HfIrSi (Pnma): theory against experiment

### Debye temperature
| source | value | notes |
|---|---|---|
| MACE-MPA-0 (machine-learned potential) | 347.8 K | calculated |
| PBEsol | 389.3 K | calculated |
| PET-OMAD-S (machine-learned potential) | 345.5 K | calculated |
| r2SCAN | 393 K | calculated |
| HSE06 | 394.5 K | calculated |
| vdW-DF2 | 341.7 K | calculated |
| experiment | 325 K | polycrystal, calorimetric, T³ term of the normal-state heat capacity below 5 K |
| experiment | 323 K | orthorhombic Co2Si-type, ceramic, calorimetric, low-temperature heat capacity |

### Band gap
| source | value | notes |
|---|---|---|
| HISS | 0.00 eV | calculated |
| vdW-DF3-opt2 | 0.00 eV | calculated |
| r2SCAN | 0.00 eV | calculated |
| rSCAN | 0.00 eV | calculated |
| vdW-DF2 | 0.00 eV | calculated |
| WC | 0.00 eV | calculated |
| LDA | 0.00 eV | calculated |
| revTPSS | 0.00 eV | calculated |
| HSE06 | 0.00 eV | calculated |
| optB88-vdW | 0.00 eV | calculated |
| PBE | 0.00 eV | calculated |
| PBEsol | 0.00 eV | calculated |
| experiment | 0 eV | C37 (Co2Si type), a metal, no gap |

### Electron-phonon coupling
| source | value | notes |
|---|---|---|
| linear response in r²SCAN | 0.86 | calculated |
| linear response in PBEsol | 0.7 | calculated |
| experiment | 0.5685 | orthorhombic Co2Si-type, ceramic, by McMillan's formula, McMillan relation with measured Tc and Debye temperature |

### Superconducting temperature
| source | value | notes |
|---|---|---|
| isotropic Eliashberg theory in PBEsol | 4.2 K | calculated |
| anisotropic Eliashberg theory in r²SCAN | 7.1 K | calculated |
| anisotropic Eliashberg theory in PBEsol | 4.3 K | calculated |
| isotropic Eliashberg theory in r²SCAN | 6.7 K | calculated |
| experiment | 3.5 K | C37 (Co2Si type) |